First-principles data

* willemite-II Si₃N₄ (I4̄3d), -1.5% equibiaxial strain in (001), other strain components zero: PBEsol (remark: without LO-TO splitting) highest-frequency Γ mode without LO–TO splitting 955 cm-1 [experiment: unstrained Si3N4 (P63/m): highest zone-centre phonon = 1047 cm⁻¹ (Raman)]
* K2PdF4 (P4/mmm): PBEsol (remark: without LO-TO splitting) highest-frequency Γ mode without LO–TO splitting 533 cm-1
* SnGeSTe (R3m), under biaxial strain of -3.6% in the (0001) plane: rev-vdW-DF2 (remark: without LO-TO splitting) highest-frequency Γ mode without LO–TO splitting 218 cm-1
* SiO₂ (P6₃22), +2.4% equibiaxial strain in (0001), other strain components zero: Tersoff (force field) (remark: without LO-TO splitting) highest-frequency Γ mode without LO–TO splitting 1194 cm-1 [experiment: unstrained SiO2 (P42/mnm): highest zone-centre phonon = 966.2 cm⁻¹ (Raman)]